First-principles data

ordered Ga₀.₇₅In₀.₂₅N (space group #8); MACE-MPA-0+D3(BJ) (machine-learned potential); cell volume per atom 12 Å³/atom
LiC6 (space group P6/mmm); DFT (PBEsol); cell volume per atom 8 Å³/atom
ordered MoS₀.₂₅Se₁.₇₅ (space group #8); r2SCAN+D3(BJ); cell volume per atom 20 Å³/atom
CdMg3SeS3 (space group Pmm2); DFT (PBEsol); cell volume per atom 24 Å³/atom
Al₂CoRh (space group #123); PET-OMat-S (machine-learned potential); cell volume per atom 13 Å³/atom
BiIn₂ (space group #194); DFT (PBEsol); cell volume per atom 28 Å³/atom
Pt (space group #225); DFT-LDA; cell volume per atom 15 Å³/atom; vs measured: volume = 15.09 Å³/atom (diffraction)
NbO₂ (space group #12); CHGNet 0.3.0 (machine-learned potential); cell volume per atom 14 Å³/atom; vs measured: NbO2 (I41/a): volume = 11.71 Å³/atom (diffraction)
CrCuSe₂ (space group #160); DFT (PBEsol); cell volume per atom 18 Å³/atom; vs measured: volume = 18.89 Å³/atom (diffraction)
bct Si (space group #139); MEAM (force field); cell volume per atom 21 Å³/atom; vs measured: Si (Fd-3m): volume = 20.02 Å³/atom (diffraction)
InScSe₃ (space group #194); PET-OMat-S (machine-learned potential); cell volume per atom 27 Å³/atom
TaIn3 (space group P4/mmm); DFT (PBEsol); cell volume per atom 21 Å³/atom
Sr3Zn6AsP2Sb3 (space group P31m); PET-OMAD-S (machine-learned potential); cell volume per atom 23 Å³/atom
GdO₄V (space group #141); PET-OMat-S (machine-learned potential); cell volume per atom 14 Å³/atom; vs measured: volume = 13.63 Å³/atom (diffraction)
Ag₂Cu₂OS (space group #35); PBE+U; cell volume per atom 19 Å³/atom
Ag₄Na₂S₃ (space group #12); PET-OMAD-S (machine-learned potential); cell volume per atom 20 Å³/atom
OSc₂SeTe (space group #160); DFT (PBEsol); cell volume per atom 19 Å³/atom
SnScInSe4 (space group F222); PET-OMAD-S (machine-learned potential); cell volume per atom 25 Å³/atom
Be₂CdSeTe₃Zn (space group #8); DFT (PBEsol); cell volume per atom 25 Å³/atom
NbScSi₄ (space group #38); DFT (PBE); cell volume per atom 16 Å³/atom
B₄LaLuRh₆ (space group #191); DFT (r2SCAN); cell volume per atom 13 Å³/atom
ordered Cd₀.₂Zn₀.₈Se (space group #160); DFT (PBEsol); cell volume per atom 23 Å³/atom
Mo6CoAl (space group Pm-3); EAM (force field); cell volume per atom 16 Å³/atom
ThCr2Si2-type As₂BaRu₂; DFT (PBE); cell volume per atom 22 Å³/atom
pyrite-type PtBi2 (space group Pa-3); SevenNet-0 (machine-learned potential); cell volume per atom 27 Å³/atom; vs measured: volume = 25.09 Å³/atom (diffraction)
CuInSSe (space group #156); PET-OMAD-S (machine-learned potential); cell volume per atom 23 Å³/atom
C₅Pb₂Si₃ (space group #5); PET-OMat-S (machine-learned potential); cell volume per atom 13 Å³/atom
α-Al₃Y; PET-MAD-S 1.6 (machine-learned potential); cell volume per atom 20 Å³/atom
calcite CCaO₃ (space group #167); SevenNet-0 (machine-learned potential); cell volume per atom 13 Å³/atom; vs measured: volume = 12.29 Å³/atom (298 K, diffraction)
AsGa₂N (space group #160); PBE+D3; cell volume per atom 17 Å³/atom
zinc-blende CdSe; DFT (PBEsol); cell volume per atom 28 Å³/atom; vs measured: CdSe (P63mc): volume = 28.05 Å³/atom (diffraction)
KLaTi2O6 (space group Fm-3m); PBE+U; cell volume per atom 12 Å³/atom